1. BiS (bismuth monosulfide) [P-3m1]: optB86b-vdW V/N 27 Å3/atom
2. Co3Ru [P63/mmc]: r2SCAN V/N 12 Å3/atom
3. AgNOF4 [P4/ncc]: r2SCAN V/N 14 Å3/atom
4. strontium scandium oxide (Sr3Sc2O6) [Cmce]: HSE06 V/N 15 Å3/atom
5. ordered Mg0.25Zn0.75S [C2]: r2SCAN V/N 18 Å3/atom
6. niobium ruthenium tungsten telluride (NbRuWTe6) [Pmn21]: r²SCAN+rVV10 V/N 26 Å3/atom
7. HfZr2 intermetallic [P63/mmc]: r2SCAN V/N 23 Å3/atom
8. Rh2WSn intermetallic [Pmmn]: r2SCAN V/N 16 Å3/atom
9. rubidium palladium chromium selenide (Rb2PdCr2Se4) [Fmmm]: r²SCAN+rVV10 V/N 27 Å3/atom
10. lutetium aluminum chromium nitride (Lu2AlCr6N9) [R-3]: HSE06 V/N 10 Å3/atom
11. HfCrSn2 intermetallic [Cmmm]: r2SCAN V/N 20 Å3/atom
12. CCuNbO5 [C2/c]: r²SCAN+rVV10 V/N 11 Å3/atom
13. platinum rhodium oxide (Pt3RhO5) [P2/m]: r2SCAN V/N 12 Å3/atom
14. zinc aluminum tantalum sulfide (ZnAl2TaS6) [P21/c]: r²SCAN+rVV10 V/N 20 Å3/atom
15. NbInSn intermetallic [Fddd]: r2SCAN V/N 23 Å3/atom
16. thallium calcium oxide (Tl2Ca2O5) [Cmc21]: r2SCAN V/N 14 Å3/atom
17. HfPtSe6Te [P1]: r2SCAN V/N 29 Å3/atom
18. TeF4 [P41]: r²SCAN+rVV10 V/N 21 Å3/atom; vs experimental value: TeF4 (P212121): volume = 16.07 Å³/atom (diffraction)
19. Co3Au intermetallic [Pccm]: r2SCAN V/N 13 Å3/atom
20. Li3VO4 [Pmn21]: r2SCAN V/N 11 Å3/atom; vs experimental value: volume = 10.65 Å³/atom (diffraction)
21. Ni3Cu13 intermetallic [Amm2]: r2SCAN V/N 11 Å3/atom
22. copper niobium oxide (Cu2NbO3) [P-1]: r2SCAN V/N 13 Å3/atom
23. copper nickel chromium oxide (CuNi2CrO6) [P1]: r²SCAN+U V/N 11 Å3/atom
24. titanium nickel nitride (Ti5NiN) [P21/m]: r2SCAN V/N 14 Å3/atom
25. barium zinc molybdenum nitride (BaZn2MoN4) [P3121]: r2SCAN V/N 14 Å3/atom
26. CaCuMnSe4Zn [R3m]: r2SCAN V/N 24 Å3/atom
27. titanium niobium oxide (TiNb2O5) [P-1]: r²SCAN+U V/N 12 Å3/atom
28. strontium zirconium selenide (Sr3ZrSe5) [C2/m]: r2SCAN V/N 31 Å3/atom
29. Sc5Pt2Bi [Cmcm]: r2SCAN V/N 21 Å3/atom
30. lithium manganese arsenide (LiMnAs) [P4/nmm]: r²SCAN+rVV10 V/N 16 Å3/atom
31. strontium silicide (SrSi8) [R-3m]: r2SCAN V/N 22 Å3/atom
32. Ag2CuO4P [P-1]: r²SCAN+rVV10 V/N 12 Å3/atom